compound  space group  system  theory  result  lab value
orthorhombic ordered Nb0.5Ta0.5Si  #25  at 2.5 gigapascals  DFT (PBEsol)  density of states within about 0.4 eV of the Fermi level 0.459 states/eV per atom  -
Zr3CN2  C2/m  C2/m order with 50% unlike pairs  r2SCAN meta-GGA  density of states within about 0.4 eV of the Fermi level 0.280 states/eV per atom; energy relative to the C2/m order with 44% unlike pairs 1.439 meV/atom  -
tetragonal intermetallic Be12Pt  #139  uniaxial [001] strain of +0.75%  AM05  density of states within about 0.4 eV of the Fermi level 0.149 states/eV per atom; energy relative to the unstrained cell 0.463 meV/atom; uniaxial stress, positive in tension 2.390 GPa  -
spinel CuCr4FeS8  -  -  BLYP  density of states within about 0.4 eV of the Fermi level 0.298 states/eV per atom; spin polarisation near the Fermi level 76.70 %; largest spin moment on one atom 3.288 μB  ordered moment = 3.06 μB (powder, for Fe, neutron diffraction)
Ta3AlC2 MAX phase  -  (10-10) in-plane biaxial strain of +0.75%  optB88-vdW  density of states within about 0.4 eV of the Fermi level 0.203 states/eV per atom  -
orthorhombic molybdenum rhenium sulfide Mo3ReS8  #25  (010) in-plane biaxial strain of -1%  optB88-vdW  density of states within about 0.4 eV of the Fermi level 0.231 states/eV per atom  -
ZrTiN2  C2/m  C2/m order  DFT (PBEsol)  density of states within about 0.4 eV of the Fermi level 0.379 states/eV per atom  -
K2TlInO2Se2  Pmm2  +3.6% shear strain between [100] and [001]  DFT (PBEsol)  density of states within about 0.4 eV of the Fermi level 0.193 states/eV per atom; energy relative to the unstrained cell -0.319 meV/atom; shear stress -0.047 GPa  -
orthorhombic osmium rhodium boride OsRh3B8  #38  -  DFT (PBE)  density of states within about 0.4 eV of the Fermi level 0.410 states/eV per atom  -
trigonal intermetallic TaCo4Al  #164  magnetic ordering: ferromagnetic  r2SCAN meta-GGA  density of states within about 0.4 eV of the Fermi level 0.982 states/eV per atom; spin polarisation near the Fermi level -37.62 %; largest spin moment on one atom 1.875 μB  -
orthorhombic SnHfSi2Se8  #47  -  WC  density of states within about 0.4 eV of the Fermi level 0.342 states/eV per atom  -
monoclinic ZrSiC2  #6  -  r2SCAN meta-GGA  density of states within about 0.4 eV of the Fermi level 0.217 states/eV per atom  -